First-principles data

NbRu5Al4 (P4/mmm), at 6 GPa
functional: DFT-LDA
density of states within about 0.2 eV of the Fermi energy: 0.614 states/eV per atom

α-cristobalite germania, uniaxial [110] strain of -2.4%
functional: G0W0+BSE
electron–hole binding energy of the lowest direct excitonic state: 0.820 eV
n_BSE(589 nm): 1.735
experiment: unstrained GeO2 (phase not stated): refractive index 2.016 (at 589 nm, 6-coordinate polymorph)

BeCdSeTe (P-4m2)
functional: DFT-LDA
cell volume per atom: 23.9 Å3/atom

Ge2Bi2Te5 (P1), P1 ordered phase, 61% dissimilar pairs
functional: hybrid DFT (HSE06)
ΔE relative to the Cm configuration: 1.159 meV atom⁻¹

NbS (P-6m2), +1% biaxial strain in the (10-10) plane
functional: r2SCAN+rVV10+SOC
density of states within about 0.2 eV of the Fermi energy: 0.606 states/eV per atom
average Fermi velocity: 5.787 10⁵ m/s
strain energy per atom: 3.635 meV atom⁻¹
average in-plane stress (tensile positive): 3.696 GPa

Ag4Cu5 (I4/mmm)
functional: DFT (r2SCAN)
cell volume per atom: 14.1 Å3/atom

GdNbO4 (C2/c)
functional: hybrid DFT (HSE06)
remark: doubtful: the k-points may have missed a band edge, or a crossing of bands
calculated band gap: 5.16 eV
experiment: band gap 4.93 eV (monoclinic fergusonite, powder, UV-vis diffuse reflectance)

Ti6MoFe (I4/mmm)
functional: TPSS
remark: doubtful: it includes the strain energy of another functional's geometry
heat of formation: -0.07 eV/atom